MACE-MPA-0 (machine-learned potential) gives CuFeP [P-62m, hexagonal] (under 4 GPa) an average volume per atom of 11.3 Å^3/atom.
SevenNet-l3i5 (machine-learned potential) predicts that Sr3ScNbO7 [I4mm, tetragonal] has an E_form of -2.97 eV/atom.
CHGNet 0.3.0 (machine-learned potential) predicts that TiO2 [P4_2/nmc, tetragonal] (under 8 GPa) has an average volume per atom of 9.8 Å^3/atom. Measurements on TiO2 (P42/mnm) at ambient pressure find a volume of 10.41 Å³/atom (diffraction).
WC gives AgAl3 [Pm-3m] a N(E) within ~0.2 eV of E_F of 0.343 states/eV per atom, a mean carrier speed at the Fermi energy of 13.02 10⁵ m/s and a relative total energy (P-1 phase taken as zero) of 46.92 meV/atom.
PET-OMat-S (machine-learned potential) predicts that RuCoNiSi6 [P3m1, trigonal] (under biaxial strain of +1% in the (10-10) plane) has an E_strain of 1.427 meV/atom and an avg. in-plane stress (+ = tension) of 1.653 GPa.
GGA-PBE predicts that GeSi2N4 [Pm, monoclinic] (under 20 GPa) has a lowest q = 0 optical phonon frequency ν_opt (minus sign if imaginary) of 110.7 1/cm and a mean electronic dielectric constant ε_∞ of 4.427.
SCAN gives TiCu [P-6m2, hexagonal] (under 2.5 GPa) a calculated band gap of 0.00 eV.
rev-vdW-DF2 predicts that hexagonal BN (under biaxial strain of -2% in the (0001) plane) has an avg. in-plane stress (+ = tension) of -23.94 GPa.